{"compound": "CaAl2S4", "space_group": "Cccm", "method": "r2SCAN", "rate of change of the band gap with pressure [meV/GPa]": -32.9, "theoretical V(dE_g/dV) [eV]": 1.39, "theoretical volume deformation potential of the minimum direct band gap [eV]": 0.95, "modulus of hydrostatic compression [GPa]": 42.3}
{"compound": "3R-TaS2", "space_group": "R3m", "method": "r2SCAN+rVV10", "rate of change of the band gap with pressure [meV/GPa]": -25.2, "theoretical V(dE_g/dV) [eV]": 0.95, "theoretical volume deformation potential of the minimum direct band gap [eV]": 0.30, "d ln μ/d ln V of the magnetic moment μ": 0.47, "modulus of hydrostatic compression [GPa]": 37.6}
{"compound": "WMo2Te2Se4", "space_group": "P3m1", "method": "r2SCAN+rVV10", "rate of change of the band gap with pressure [meV/GPa]": 19.2, "theoretical V(dE_g/dV) [eV]": -0.64, "theoretical volume deformation potential of the minimum direct band gap [eV]": -1.89, "modulus of hydrostatic compression [GPa]": 33.5}
{"compound": "Sr3YIrO6", "space_group": "R-3c", "method": "r2SCAN", "rate of change of the band gap with pressure [meV/GPa]": 14.6, "theoretical V(dE_g/dV) [eV]": -1.73, "modulus of hydrostatic compression [GPa]": 118}
{"compound": "Mg3Si2O5(OH)4", "space_group": "P31m", "method": "r2SCAN+rVV10", "rate of change of the band gap with pressure [meV/GPa]": 20.5, "theoretical V(dE_g/dV) [eV]": -1.37, "theoretical volume deformation potential of the minimum direct band gap [eV]": -1.39, "modulus of hydrostatic compression [GPa]": 66.9}
{"compound": "Cs3CoCl5", "space_group": "I4/mcm", "method": "r2SCAN+U+rVV10", "rate of change of the band gap with pressure [meV/GPa]": -56.3, "theoretical V(dE_g/dV) [eV]": 0.94, "theoretical volume deformation potential of the minimum direct band gap [eV]": 0.91, "d ln μ/d ln V of the magnetic moment μ": 0.00, "modulus of hydrostatic compression [GPa]": 16.6}
{"compound": "Ca2ScAlSe5", "space_group": "Cmc2_1", "method": "r2SCAN", "rate of change of the band gap with pressure [meV/GPa]": -49.3, "theoretical V(dE_g/dV) [eV]": 2.14, "theoretical volume deformation potential of the minimum direct band gap [eV]": 1.92, "modulus of hydrostatic compression [GPa]": 43.4}
{"compound": "ordered Hg0.25Cd0.75Se", "space_group": "P-43m", "method": "r2SCAN+rVV10", "rate of change of the band gap with pressure [meV/GPa]": 36.0, "theoretical V(dE_g/dV) [eV]": -1.94, "theoretical volume deformation potential of the minimum direct band gap [eV]": -1.94, "modulus of hydrostatic compression [GPa]": 53.8}
{"compound": "MoO2(HPO4)·H2O", "space_group": "P2_1/m", "method": "r2SCAN+rVV10", "rate of change of the band gap with pressure [meV/GPa]": 15.5, "theoretical V(dE_g/dV) [eV]": -0.46, "theoretical volume deformation potential of the minimum direct band gap [eV]": -0.44, "modulus of hydrostatic compression [GPa]": 29.8}
{"compound": "BaAc2BeS5", "space_group": "I4/mcm", "method": "r2SCAN", "rate of change of the band gap with pressure [meV/GPa]": -29.5, "theoretical V(dE_g/dV) [eV]": 1.88, "theoretical volume deformation potential of the minimum direct band gap [eV]": 1.54, "modulus of hydrostatic compression [GPa]": 63.8}
{"compound": "nepheline (KNa3Al4Si4O16)", "method": "r2SCAN", "rate of change of the band gap with pressure [meV/GPa]": 92.6, "theoretical V(dE_g/dV) [eV]": -4.66, "theoretical volume deformation potential of the minimum direct band gap [eV]": -5.05, "modulus of hydrostatic compression [GPa]": 50.3, "experimental value": "bulk modulus = 48.9 GPa (nepheline, 298 K, adiabatic)"}
{"compound": "CeZnB5O10", "space_group": "P2_1/c", "method": "r2SCAN+U", "rate of change of the band gap with pressure [meV/GPa]": -3.5, "theoretical V(dE_g/dV) [eV]": 0.55, "theoretical volume deformation potential of the minimum direct band gap [eV]": 0.49, "d ln μ/d ln V of the magnetic moment μ": 0.05, "modulus of hydrostatic compression [GPa]": 158}
{"compound": "Sm(NH2SO3)3·H2O", "space_group": "P-1", "method": "r2SCAN+rVV10", "remark": "4f levels left out", "rate of change of the band gap with pressure [meV/GPa]": 11.8, "theoretical V(dE_g/dV) [eV]": -0.36, "theoretical volume deformation potential of the minimum direct band gap [eV]": -0.49, "modulus of hydrostatic compression [GPa]": 30.8}
{"compound": "AlCl3", "space_group": "C2/m", "method": "r2SCAN+rVV10", "rate of change of the band gap with pressure [meV/GPa]": -126, "theoretical V(dE_g/dV) [eV]": 2.50, "theoretical volume deformation potential of the minimum direct band gap [eV]": 1.99, "modulus of hydrostatic compression [GPa]": 19.9}
{"compound": "Sr3SnS4", "space_group": "Pmm2", "method": "r2SCAN+rVV10", "rate of change of the band gap with pressure [meV/GPa]": -61.8, "theoretical V(dE_g/dV) [eV]": 3.21, "theoretical volume deformation potential of the minimum direct band gap [eV]": 3.18, "modulus of hydrostatic compression [GPa]": 51.9}
{"compound": "alpha-In(IO3)3", "method": "r2SCAN", "rate of change of the band gap with pressure [meV/GPa]": -67.8, "theoretical V(dE_g/dV) [eV]": 1.66, "theoretical volume deformation potential of the minimum direct band gap [eV]": 1.43, "modulus of hydrostatic compression [GPa]": 24.4}
{"compound": "C10H8N2Se", "space_group": "P-1", "method": "r2SCAN+rVV10", "rate of change of the band gap with pressure [meV/GPa]": -149, "theoretical V(dE_g/dV) [eV]": 1.76, "theoretical volume deformation potential of the minimum direct band gap [eV]": 1.23, "modulus of hydrostatic compression [GPa]": 11.8}
{"compound": "C2H2ClN3", "space_group": "Pca2_1", "method": "r2SCAN+rVV10", "rate of change of the band gap with pressure [meV/GPa]": -173, "theoretical V(dE_g/dV) [eV]": 2.41, "theoretical volume deformation potential of the minimum direct band gap [eV]": 1.01, "modulus of hydrostatic compression [GPa]": 14.0}
{"compound": "C14H14Cl2CuN2O2", "space_group": "P-1", "method": "r2SCAN+rVV10", "rate of change of the band gap with pressure [meV/GPa]": -22.1, "theoretical V(dE_g/dV) [eV]": 0.28, "theoretical volume deformation potential of the minimum direct band gap [eV]": 0.18, "modulus of hydrostatic compression [GPa]": 12.5}
{"compound": "BaAuSeF", "space_group": "Cmme", "method": "r2SCAN", "rate of change of the band gap with pressure [meV/GPa]": -17.6, "theoretical V(dE_g/dV) [eV]": 0.87, "theoretical volume deformation potential of the minimum direct band gap [eV]": 0.77, "modulus of hydrostatic compression [GPa]": 49.3}
{"compound": "In2S3", "space_group": "C2/m", "method": "r2SCAN", "rate of change of the band gap with pressure [meV/GPa]": -15.5, "theoretical V(dE_g/dV) [eV]": 0.75, "theoretical volume deformation potential of the minimum direct band gap [eV]": 0.70, "modulus of hydrostatic compression [GPa]": 48.2, "experimental value": "In2S3 (I41/amd): bulk modulus = 63 GPa (powder, high-pressure X-ray diffraction); In2S3 (spinel, Fd-3m): pressure slope of the gap = 76 meV/GPa (298 K, indirect gap, optical absorption)"}
{"compound": "ordered Hf0.5Ti0.5O2", "space_group": "I-4m2", "method": "r2SCAN", "rate of change of the band gap with pressure [meV/GPa]": 4.2, "theoretical V(dE_g/dV) [eV]": -0.81, "theoretical volume deformation potential of the minimum direct band gap [eV]": -2.48, "modulus of hydrostatic compression [GPa]": 192, "experimental value": "Hf0.5Ti0.5O2 (columbite-type (alpha-PbO2), disordered cations, Pbcn): bulk modulus = 147 GPa (ceramic, 300 K, high-pressure x-ray diffraction)"}
{"compound": "Bi2O(SO4)2", "space_group": "P-1", "method": "r2SCAN", "rate of change of the band gap with pressure [meV/GPa]": 46.6, "theoretical V(dE_g/dV) [eV]": -1.95, "theoretical volume deformation potential of the minimum direct band gap [eV]": -1.40, "modulus of hydrostatic compression [GPa]": 41.9}
{"compound": "Sr3TeS2", "space_group": "Immm", "method": "r2SCAN+rVV10", "rate of change of the band gap with pressure [meV/GPa]": -55.3, "theoretical V(dE_g/dV) [eV]": 2.56, "theoretical volume deformation potential of the minimum direct band gap [eV]": 2.04, "modulus of hydrostatic compression [GPa]": 46.2}
{"compound": "Cu3NbTe3Se", "space_group": "R3m", "method": "r2SCAN+rVV10", "rate of change of the band gap with pressure [meV/GPa]": -33.1, "theoretical V(dE_g/dV) [eV]": 1.29, "theoretical volume deformation potential of the minimum direct band gap [eV]": 1.58, "modulus of hydrostatic compression [GPa]": 38.9}
{"compound": "Cd4Be3Si3O12Se", "space_group": "P-43n", "method": "r2SCAN", "rate of change of the band gap with pressure [meV/GPa]": 38.5, "theoretical V(dE_g/dV) [eV]": -4.71, "theoretical volume deformation potential of the minimum direct band gap [eV]": -5.18, "modulus of hydrostatic compression [GPa]": 123}
{"compound": "Fe4Nb2O9", "space_group": "Cc", "method": "r2SCAN+U", "rate of change of the band gap with pressure [meV/GPa]": -14.0, "theoretical V(dE_g/dV) [eV]": 2.30, "theoretical volume deformation potential of the minimum direct band gap [eV]": 2.57, "d ln μ/d ln V of the magnetic moment μ": 0.09, "modulus of hydrostatic compression [GPa]": 164, "experimental value": "Fe4Nb2O9 (trigonal, corundum-derived, P-3c1): bulk modulus = 155 GPa (powder, 300 K, high-pressure XRD equation of state)"}
{"compound": "AgBi2Se3F", "space_group": "P21/m", "method": "r2SCAN", "rate of change of the band gap with pressure [meV/GPa]": 4.5, "theoretical V(dE_g/dV) [eV]": -0.26, "theoretical volume deformation potential of the minimum direct band gap [eV]": -1.18, "modulus of hydrostatic compression [GPa]": 58.1}
{"compound": "ordered ZrSe1.5S1.5", "space_group": "Pm", "method": "r2SCAN+rVV10", "rate of change of the band gap with pressure [meV/GPa]": -49.6, "theoretical V(dE_g/dV) [eV]": 1.64, "theoretical volume deformation potential of the minimum direct band gap [eV]": 1.10, "modulus of hydrostatic compression [GPa]": 33.1}
{"compound": "CsHSO4", "space_group": "P2_1/m", "method": "r2SCAN", "rate of change of the band gap with pressure [meV/GPa]": 232, "theoretical V(dE_g/dV) [eV]": -4.32, "theoretical volume deformation potential of the minimum direct band gap [eV]": -4.32, "modulus of hydrostatic compression [GPa]": 18.6}
{"compound": "IrPS", "space_group": "P2_13", "method": "r2SCAN", "rate of change of the band gap with pressure [meV/GPa]": -12.5, "theoretical V(dE_g/dV) [eV]": 2.55, "theoretical volume deformation potential of the minimum direct band gap [eV]": -2.24, "modulus of hydrostatic compression [GPa]": 205}
{"compound": "Ba2Zr3S8", "space_group": "C2/m", "method": "r2SCAN+rVV10", "rate of change of the band gap with pressure [meV/GPa]": -13.6, "theoretical V(dE_g/dV) [eV]": 0.71, "theoretical volume deformation potential of the minimum direct band gap [eV]": 1.24, "modulus of hydrostatic compression [GPa]": 52.1}